We ran SevenNet-0 (machine-learned potential) on Pb2SrCaTi4O12 [I4/mmm] (remark: without LO-TO splitting) and found that its maximum zone-center phonon frequency (no LO-TO splitting) is 798 1/cm. In the lab, AlN (F-43m) shows a highest zone-centre phonon of 646 cm⁻¹ (film, infrared spectroscopic ellipsometry). When wurtzite aluminum nitride ((11$\bar{2}$0) in-plane biaxial strain of +0.8%) is calculated with MEAM (force field) (remark: without LO-TO splitting), the maximum zone-center phonon frequency (no LO-TO splitting) is 797 1/cm. We ran GGA-PBEsol on barium hydride [Fm$\bar{3}$m, cubic] (remark: without LO-TO splitting) and found that its maximum zone-center phonon frequency (no LO-TO splitting) is 761 1/cm. When Mo$_2$WSe$_9$ [P$\bar{3}$m1, trigonal] is calculated with PET-MAD-S 1.6 (machine-learned potential) (remark: without LO-TO splitting), the maximum zone-center phonon frequency (no LO-TO splitting) is 303 1/cm. When Sr$_2$ScAsO$_6$ [P4/mmm, tetragonal] is calculated with PET-OMAD-S (machine-learned potential) (remark: without LO-TO splitting), the maximum zone-center phonon frequency (no LO-TO splitting) is 753 1/cm. When SnPtS$_4$ [P2/m, monoclinic] is calculated with PBE+D3(BJ) (remark: without LO-TO splitting), the maximum zone-center phonon frequency (no LO-TO splitting) is 332 1/cm. When ScBN$_2$ [P4/mmm, tetragonal] (under 6 GPa) is calculated with GGA-PBE (remark: without LO-TO splitting), the maximum zone-center phonon frequency (no LO-TO splitting) is 732 1/cm. When Cd$_2$AsI [P3m1, trigonal] is calculated with PET-OMAD-S+D3(BJ) (machine-learned potential) (remark: without LO-TO splitting), the maximum zone-center phonon frequency (no LO-TO splitting) is 225 1/cm. We ran Stillinger-Weber (force field) on Cd$_4$Zn$_2$SSe$_5$ [P3m1, trigonal] (remark: without LO-TO splitting) and found that its maximum zone-center phonon frequency (no LO-TO splitting) is 366 1/cm. We ran GGA-PBEsol on SnTeO$_4$ [Pnma, orthorhombic] (remark: without LO-TO splitting) and found that its maximum zone-center phonon frequency (no LO-TO splitting) is 780 1/cm. When Pb$_2$SeTe [R$\bar{3}$m, rhombohedral] ((0001) in-plane biaxial strain of -0.5%) is calculated with r²SCAN (remark: without LO-TO splitting), the maximum zone-center phonon frequency (no LO-TO splitting) is 125 1/cm. When Ga$_2$TeSe [P$\bar{6}$m2, hexagonal] ((0001) in-plane biaxial strain of +1.2%) is calculated with LDA (remark: without LO-TO splitting), the maximum zone-center phonon frequency (no LO-TO splitting) is 296 1/cm. We ran PBEsol+D3 on CdHgSSe [P3m1, trigonal] (under uniaxial strain of +1.6% in the [0001] direction) (remark: without LO-TO splitting) and found that its maximum zone-center phonon frequency (no LO-TO splitting) is 282 1/cm. We ran PET-OMat-S (machine-learned potential) on CsK [Pm$\bar{3}$m, cubic] ((001) in-plane biaxial strain of -1%) (remark: without LO-TO splitting) and found that its maximum zone-center phonon frequency (no LO-TO splitting) is 46 1/cm. When CdHgI$_4$ [P$\bar{4}$m2, tetragonal] ((001) in-plane biaxial strain of -2.25%) is calculated with MACE-MPA-0+D3(BJ) (machine-learned potential) (remark: without LO-TO splitting), the maximum zone-center phonon frequency (no LO-TO splitting) is 165 1/cm. We ran GGA-PBE on ScGa$_2$AlN$_4$ [P3m1, trigonal] (under 16 GPa) (remark: without LO-TO splitting) and found that its maximum zone-center phonon frequency (no LO-TO splitting) is 815 1/cm. We ran SevenNet-l3i5 (machine-learned potential) on TiMo [Cmmm, orthorhombic] (under uniaxial strain of -1.6% in the [010] direction) (remark: without LO-TO splitting) and found that its maximum zone-center phonon frequency (no LO-TO splitting) is 225 1/cm. When RuCuAl$_2$ [Cmmm, orthorhombic] is calculated with SevenNet-l3i5 (machine-learned potential) (remark: without LO-TO splitting), the maximum zone-center phonon frequency (no LO-TO splitting) is 387 1/cm. We ran GGA-PBEsol on anti-Ruddlesden-Popper Ca$_4$Sb$_2$O ((001) in-plane biaxial strain of -0.8%) (remark: without LO-TO splitting) and found that its maximum zone-center phonon frequency (no LO-TO splitting) is 365 1/cm. When Cu$_2$Al$_3$ [P$\bar{3}$m1, trigonal] is calculated with GGA-PBE (remark: without LO-TO splitting), the maximum zone-center phonon frequency (no LO-TO splitting) is 341 1/cm. We ran GGA-PBEsol on GaAlN2 [R-3m] (on the lattice of ScAlN2) (remark: without LO-TO splitting) and found that its maximum zone-center phonon frequency (no LO-TO splitting) is 669 1/cm. We ran MACE-MPA-0 (machine-learned potential) on Ag6AlPb [Pmm2] (remark: without LO-TO splitting) and found that its maximum zone-center phonon frequency (no LO-TO splitting) is 184 1/cm. We ran GGA-PBEsol on a sheet of carbon (remark: without LO-TO splitting) and found that its maximum zone-center phonon frequency (no LO-TO splitting) is 1588 1/cm. Measurements on Si0.5Ge0.5 (diamond-type random alloy, Fd-3m) find a highest zone-centre phonon of 490 cm⁻¹ (film, 300 K, Raman scattering). We ran GGA-PBEsol on SiGe [P3m1, trigonal] ((0001) in-plane biaxial strain of -0.75%) (remark: without LO-TO splitting) and found that its maximum zone-center phonon frequency (no LO-TO splitting) is 471 1/cm. Experiment gives unstrained SnO2 (rutile, P42/mnm) a highest zone-centre phonon of 776 cm⁻¹ (B2g Raman). When rutile SnO2 [P42/mnm] (+1.5% uniaxial strain along [001]) is calculated with GGA-PBEsol (remark: without LO-TO splitting), the maximum zone-center phonon frequency (no LO-TO splitting) is 730 1/cm. When SrTiO3 (Pm-3m) is measured, the highest zone-centre phonon is 546.1 cm⁻¹ (cubic perovskite, single crystal, 300 K, FTIR reflectivity). When tausonite (strontium titanate) is calculated with GGA-PBE (remark: without LO-TO splitting), the maximum zone-center phonon frequency (no LO-TO splitting) is 511 1/cm. When HgBe$_3$S$_2$Se$_2$ [Pmm2, orthorhombic] is calculated with GGA-PBEsol (remark: without LO-TO splitting), the maximum zone-center phonon frequency (no LO-TO splitting) is 593 1/cm. When CaSe2 [I4/mmm] (+3% uniaxial strain along [001]) is calculated with rVV10 (remark: without LO-TO splitting), the maximum zone-center phonon frequency (no LO-TO splitting) is 234 1/cm. We ran vdW-DF-cx on gold(I) bromide [P4$_2$/ncm, tetragonal] (under uniaxial strain of -3% in the [100] direction) (remark: without LO-TO splitting) and found that its maximum zone-center phonon frequency (no LO-TO splitting) is 240 1/cm. When unstrained WS2 (P63/mmc) is measured, the highest zone-centre phonon is 438.3 cm⁻¹ (powder, 300 K, infrared reflectance). When tungsten disulfide [P6$_3$/mmc, hexagonal] (under uniaxial strain of +4.5% in the [1$\bar{1}$00] direction) is calculated with PBE+D3(BJ) (remark: without LO-TO splitting), the maximum zone-center phonon frequency (no LO-TO splitting) is 430 1/cm. When Heusler Ru$_2$FeSn is calculated with GGA-PBEsol (remark: without LO-TO splitting), the maximum zone-center phonon frequency (no LO-TO splitting) is 224 1/cm. Experimentally, Ga4Se3S (alloy, P-6m2) has a highest zone-centre phonon of 324.9 cm⁻¹ (300 K, Raman scattering). When Ga$_4$Se$_3$S [P3m1, trigonal] is calculated with PBE+D3 (remark: without LO-TO splitting), the maximum zone-center phonon frequency (no LO-TO splitting) is 326 1/cm.